Simulation summary

Compound & Space group & Case & Functional & Remark & Result & experiment \\
\hline
Ta3W2Ru5 & P2/m & +2% biaxial strain in the (001) plane, other dimensions held & GGA-PBEsol & - & D(E) averaged from about 0.2 eV below to about 0.2 eV above E$_{F}$ 0.627 states/eV per atom & - \\
SiGe & P3m1, #156 & - & PET-OMat-S (machine-learned potential) & without LO-TO splitting & highest-frequency Γ mode without LO–TO splitting 468 cm⁻¹ & Si0.5Ge0.5 (diamond-type random alloy, Fd-3m): highest zone-centre phonon 490 cm⁻¹ (film, 300 K, Raman scattering) \\
TiZrO$_{4}$ & Pmma, #51 & -1.5% biaxial strain in the (001) plane & rigid-ion Morse (force field) & - & cell volume per atom 12.8 Å^3/atom & - \\
Ni$_{9}$PtRuMn & P4mm, #99 & - & GGA-PBE & doubtful: it includes the strain energy of another functional's geometry & formation energy from the elements 0.01 eV atom⁻¹ & - \\
Mo$_{4}$W$_{3}$Al & P2, #3 & +1.2% shear strain between [010] and [100] & r2SCAN+rVV10 & - & D(E) averaged from about 0.2 eV below to about 0.2 eV above E$_{F}$ 0.510 states/eV per atom & - \\
MoW$_{3}$Te$_{8}$ & Pm, #6 & at 2 GPa & PBE+D3(BJ) & - & cell volume per atom 23.7 Å^3/atom & - \\
SnSi$_{11}$ & R3, #146 & - & optB88-vdW & - & hole conductivity effective mass (directional harmonic mean) 0.257 m_0 & - \\
cubic GeSe & - & at 2 GPa & AM05 & - & cell volume per atom 21.8 Å^3/atom & GeSe (Pnma) at ambient pressure: volume 22.91 Å³/atom (diffraction) \\
CdHg2S3 & Cm & -2% biaxial strain in the (100) plane & GGA-PBEsol & - & cell volume per atom 24.8 Å^3/atom & - \\
B2 AlNi & - & - & GGA-PBE & - & density 5.882 g/cm³; mean nearest-neighbour (NN) spacing 2.504 angstrom; a-axis lattice constant 2.892 angstrom; average distance from the Ni site to its 8 nearest neighbors 2.504 angstrom & density 5.96 g/cm³ (B2), a = 2.881 Å (B2) \\
SnSi$_{5}$ & P2$_{1}$/m, #11 & -1% biaxial strain in the (001) plane & r²SCAN & - & E$_{strained}$ − E$_{unstrained}$ 2.586 meV/atom; mean in-plane stress (negative in compression) -1.900 GPa & - \\
AgS & F$\bar{4}$3m, #216 & - & PET-OMat-S (machine-learned potential) & without LO-TO splitting & highest-frequency Γ mode without LO–TO splitting 203 cm⁻¹ & - \\
2H-SiC & - & +2% biaxial strain in the (11-20) plane & DFT-LDA & - & E$_{strained}$ − E$_{unstrained}$ 14.29 meV/atom; mean in-plane stress (negative in compression) 11.00 GPa & - \\
AsSbSeTe$_{2}$ & Cm, #8 & - & r2SCAN+rVV10 & doubtful: it includes the strain energy of another functional's geometry & formation energy from the elements -0.09 eV atom⁻¹ & - \\
ZrSc$_{2}$MgO$_{6}$ & P2$_{1}$/c, #14 & - & GGA-PBEsol & doubtful & conduction-band effective mass 1.87 m_0 & - \\
ZnMgO$_{2}$ & Cmmm, #65 & - & SevenNet-l3i5 (machine-learned potential) & - & cell volume per atom 12.9 Å^3/atom & - \\
ZrSi & Cmmm, #65 & on the lattice of TiSi & WC & - & D(E) averaged from about 0.2 eV below to about 0.2 eV above E$_{F}$ 0.340 states/eV per atom & - \\
hexagonal H$_{4}$NF & - & - & PBE+D3 & - & VRH shear modulus G 5.88 GPa; E$_{Hill}$ 16.70 GPa; elastic stiffness c11 42.74 GPa; elastic stiffness c12 31.86 GPa; elastic stiffness c13 28.38 GPa & - \\
Pt$_{3}$Cd & Pm$\bar{3}$m, #221 & - & GGA-PBE & - & elastic stiffness c44 71.81 GPa; transverse wave speed c$_{T}$ in a polycrystalline solid 1.737 km s⁻¹; Debye temperature (elastic) 229.2 K & - \\
Ru$_{3}$TiO$_{8}$ & P2/m, #10 & - & GGA-PBE & doubtful: it includes the strain energy of another functional's geometry & formation energy from the elements -1.46 eV atom⁻¹ & - \\
TiNiSi & F-43m & +0.8% uniaxial strain along [111] & GGA-PBE & - & cell volume per atom 14.5 Å^3/atom & unstrained TiNiSi (Pnma): volume 13.19 Å³/atom (diffraction) \\
W2S3Se & Pmm2 & +2% uniaxial strain along [001] & PET-OMAD-S+D3(BJ) (machine-learned potential) & without LO-TO splitting & highest-frequency Γ mode without LO–TO splitting 426 cm⁻¹ & - \\
MgLiF$_{3}$ & Pm$\bar{3}$m, #221 & - & r²SCAN & - & computed band-gap energy 6.84 eV & - \\
TiN & P63/mmc & - & r²SCAN & - & density 4.618 g/cm³; mean nearest-neighbour (NN) spacing 2.016 angstrom; a-axis lattice constant 3.491 angstrom; unit cell dimension c 4.215 angstrom; average distance from the Ti site to its 4 nearest neighbors 2.039 angstrom & TiN (cubic (fcc), Fm-3m): density 5.4 g/cm³ \\